Computed values

According to DFT-PBEsol, Ni3CuS8 in R-3 has a unit-cell edge length a of 7.895 Å and a length of lattice vector c of 9.579 Å.
According to DFT-r2SCAN, a Hf atom occupying a Zr lattice site (Hf_{Zr}) in tetragonal ZrIr₂Ni in P4/mmm (25% Hf) has a unit-cell edge length a of 3.926 Å, a length of lattice vector c of 3.806 Å, an average of the 12 shortest interatomic distances from the doping site of 2.743 Å and a change in cell volume per atom of -0.280 %.
At the DFT-r2SCAN level, Sn substituting for Sb (site 1 of 2) in FrRbSb3 in Fmmm (1 in 18) shows a unit-cell edge length a of 9.694 Å, a length of lattice vector c of 17.99 Å, an average of the 2 shortest interatomic distances from the doping site of 2.789 Å and a change in cell volume per atom of 0.579 %.
At the DFT-PBEsol level, a Ga atom occupying a Ge lattice site (Ga_{Ge}) (site 2 of 3) in orthorhombic Y₂Pt₃NiGe₄ in C222 (1 in 12) shows a unit-cell edge length a of 5.843 Å, a cell parameter along the b axis of 5.867 Å, a length of lattice vector c of 10.26 Å, an average of the 8 shortest interatomic distances from the doping site of 2.713 Å and a change in cell volume per atom of 0.267 %.
According to DFT-r2SCAN, Ru substituting for Cr in TiCr2 in Fd-3m (1 in 16) has a unit-cell edge length a of 6.830 Å, an average of the 6 shortest interatomic distances from the doping site of 2.471 Å and a change in cell volume per atom of 0.967 %.
At the DFT-r2SCAN level, orthorhombic TaIr in Pmma shows a unit-cell edge length a of 13.78 Å, a cell parameter along the b axis of 2.862 Å and a length of lattice vector c of 4.824 Å. As measured, it has a = 13.661, b = 2.83, c = 4.803 Å (diffraction, on the paper's own axes).
At the DFT-HSE06 level, double perovskite Sr₂ScNbO₆ in P2₁/c shows a unit-cell edge length a of 5.687 Å, a cell parameter along the b axis of 5.695 Å, a length of lattice vector c of 9.839 Å, a density of 5.222 g/cm³, a mean distance to the closest neighbouring atom of 2.103 Å and a β angle of the conventional unit cell of 125.3 deg. Experiment gives it a = 5.705, b = 5.697 Å (295 K, neutron powder diffraction, on the paper's own axes).
According to DFT-PBEsol, tetragonal holmium nickel borocarbide in I4/mmm has a unit-cell edge length a of 3.486 Å, a length of lattice vector c of 10.34 Å, a density of 8.354 g/cm³, a mean distance to the closest neighbouring atom of 1.842 Å and a shortest nearest-neighbor distance of 1.489 Å. Measurements on it find a = 3.515 Å (298 K).
At the DFT-r2SCAN level, tetragonal Mg₅AuZn₂ in I4/mcm (remark: doubtful: the k-mesh, or the interpolation on it, may be too coarse) shows a unit-cell edge length a of 6.988 Å and a length of lattice vector c of 12.45 Å.
According to DFT-r2SCAN, rhombohedral Zn₃Ga₅ in R-3m has a unit-cell edge length a of 6.242 Å, a length of lattice vector c of 11.89 Å, a density of 6.762 g/cm³, a mean distance to the closest neighbouring atom of 2.679 Å and a mean interatomic distance between gallium and its 6 nearest neighbouring atoms of 2.679 Å.
According to DFT-r2SCAN, Mn substituting for Ti (6-fold site) in Ti3Fe4P4 in Immm (1 in 9) (remark: doubtful: the cells may be in different spin or electronic states, so their differences needn't come from the stated change) has a unit-cell edge length a of 3.570 Å, a cell parameter along the b axis of 6.364 Å, a length of lattice vector c of 11.85 Å, an average of the 6 shortest interatomic distances from the doping site of 2.619 Å and a change in cell volume per atom of 2.283 %.
According to DFT-r2SCAN, a P atom occupying an O lattice site (P_{O}) (1-fold site) in orthorhombic zinc selenite in Pnma (4.17% P) has a unit-cell edge length a of 6.027 Å, a cell parameter along the b axis of 7.763 Å, a length of lattice vector c of 5.131 Å, a mean distance between the dopant and the closest atom of 2.227 Å and a change in cell volume per atom of 4.745 %.